Simulation summary

r2SCAN gives the (001) facet of Sr5Ta2O10 (space group P21, No. 4) a surface energy of 0.9 J/m2. r2SCAN+rVV10 predicts that KNaTiO3 (space group C2/c) has an enthalpy of formation of -2.7 eV per atom. HSE06 predicts that orthorhombic perovskite BiInO3 (space group Pna21, No. 33) has an atomic volume of 14 A^3/atom. In experiments on BiInO3 (Pna21), the volume is 13.99 Å³/atom (diffraction). r2SCAN gives MgSbF5 (space group P21/c, No. 14) an atomic volume of 14 A^3/atom. PBEsol+DMFT at 600 K with no U on the anions gives CaFeTeO6 (space group C2) (double counting: following, bands: pbesol, kelvin: 600, wavelength: 633) a paramagnetic-phase gap from DMFT optics of 0.5 eV, a 633 nm optical reflectivity within DMFT of 16 %, an optical absorption coefficient α at λ = 633 nm (DMFT) of 1.4 per μm, a threshold energy hν for an absorption coefficient of 5 per μm (insulator, DMFT) of 2.3 eV and a DMFT-calculated solar absorptivity of the insulator at a film thickness of 200 nm of 39 %. Meep, on r2SCAN gives TiPt2 (space group Immm) an extinction ratio of the wire grid at 193 nm of 15.4 dB and a transmittance of the wire-grid polariser at a wavelength of 193 nm of 29 %. r2SCAN gives Ca2PtAg (space group P21/m, No. 11) an enthalpy of formation of -0.7 eV per atom. r2SCAN+rVV10 gives MnP-type PtGe a shear modulus of 66 GPa and a Young's modulus of 175 GPa. r2SCAN predicts that Ho2O2(SO4) (space group C2/c, No. 15) has a density of 7.32 g/cm^3 and a signed distance to the hull of all other phases (positive above) of -51 meV atom⁻¹. r2SCANh gives BaCdO2 (space group Pnma, No. 62) an enthalpy of formation of -2.0 eV per atom. r2SCAN+rVV10 predicts that ordered Ge0.75Si0.25Te (space group R3m, No. 160) has an atomic volume of 27 A^3/atom. r2SCAN, intrinsic part, bands filled at 300 K predicts that Y3Pd3Ga8 (space group Immm, No. 71) has a collinear spin Hall conductivity from r2SCAN with spins parallel to the spin current of 64 ħ/e S/cm and a r2SCAN SHC of -17 ħ/e S/cm. r2SCAN gives Y3ONS2 (space group C2/m, No. 12) a r2SCAN Boltzmann-transport lattice thermal conductivity κl along the best-conducting direction at room temperature of 11.18 W/mK. r2SCAN gives half-Heusler NiZnSb an incompressibility of 112 GPa. Boltzmann equation in r2SCAN+rVV10 gives CuZn2AlSe4 (space group I-42m, No. 121) an off-diagonal share of the lattice thermal conductivity at room temperature from r2SCAN Boltzmann transport of 1.41 %, an anisotropy factor κ_lat(max)/κ_lat(min) at room temperature from the BTE with the r2SCAN meta-GGA of 1.05, a lowest directional κL at room temperature (r2SCAN, phonon BTE) of 9.35 W/mK, a mean relative spectral width of the phonon modes at room temperature from Boltzmann transport theory at the r²SCAN level of 1.26 % and an average lattice thermal conductivity at room temperature (r2SCAN+rVV10) of 9.5 W/mK. r2SCAN predicts that TaMo4 (space group I4/m, No. 87) has an enthalpy of formation of -0.1 eV per atom. phonons alone in PBEsol, at 300 K, with spin-orbit coupling predicts that Ba2PdSn6 (space group P-3m1, No. 164) has an electron-phonon resistivity at room temperature (SOC included) of 37.25 uOhm cm and an electron MFP at room temperature, SOC included of 6.4 nm. r2SCAN gives Sc2Ni12P7 (space group P-6) a ξ_clean (r²SCAN) of 899 nm, a London magnetic penetration depth of the defect-free crystal from r2SCAN of 127 nm, a r2SCAN product λ⟨ω²⟩ of EPC constant and mean square phonon frequency of 235 meV² and an ωln of 18.9 meV. r2SCAN gives the (111) surface of SnSe2 (space group Pa-3) a surface energy of 0.1 J/m2. r2SCAN predicts that ScMn6Sn4Ge2 (space group P6/mmm, No. 191) has a density of 7.34 g/cm^3, a signed distance to the hull of all other phases (positive above) of 13 meV atom⁻¹, a crystal binding energy relative to isolated atoms of 3.61 eV per atom and a total DOS at the Fermi energy of 0.55 per eV per atom. r2SCAN predicts that RbAgPS3 (space group C2/m, No. 12) has an atomic volume of 26 A^3/atom. HSE06 gives ordered Cd0.75Zn0.25O (space group Pmn21, No. 31) a magnetic moment per atom of 0.0 μ_B/atom. Meep, on r2SCAN gives Ti5Re4Cu (space group P4/mmm) an extinction ratio of the wire grid at 365 nm of 49.0 dB and a transmittance of the wire-grid polariser at a wavelength of 365 nm of 60 %. isotropic Eliashberg theory in r2SCAN gives Y3C2 (space group P-3m1) an isotropic Eliashberg Tc (r2SCAN, SOC-corrected where applicable) of 0.0 K. r2SCAN+rVV10 predicts that Cs2Th2S5 (space group Cmce) has a magnetic moment per atom of 0.0 μ_B/atom. r2SCAN+U predicts that T′-Pr2CuO4 has an atomic volume of 14 A^3/atom. As measured, Pr2CuO4 (I4/mmm) has a volume of 13.69 Å³/atom (diffraction). r2SCAN+rVV10 predicts that Sr3Ga3Al (space group C2/m, No. 12) has an enthalpy of formation of -0.5 eV per atom. r2SCAN gives the (110) facet of ScPtBi (space group F-43m, No. 216) a surface energy of 1.1 J/m2. Boltzmann transport with scattering in proportion to the density of states (r2SCAN's bands fitted to HSE06's, with spin-orbit coupling) gives Ba4ZrO6 (space group R-3c, No. 167) (temperature: 900, bands: hse06, doping: 19) a thermoelectric power for 10¹⁹ electrons/cm³ at 900 K in the DOS scattering model of -629 μV/K and a Seebeck coefficient at 900 K and a hole concentration of 10¹⁹ cm⁻³ (scattering rate proportional to the DOS) of 461 μV/K. r2SCAN predicts that Mg4VO5 (space group I4/m, No. 87) has an average screening contribution to the O 1s shift of 2.18 eV. r2SCAN, from the optical spectrum predicts that LiCa3Sb (space group Cmcm) has a Drude plasma energy ħω_p of 2.59 eV. r2SCAN, with independent particles gives MnFe4Ga (space group P3m1) an extinction coefficient k of the film at 193 nm of 1.52 and a n_film(193 nm) of 1.54.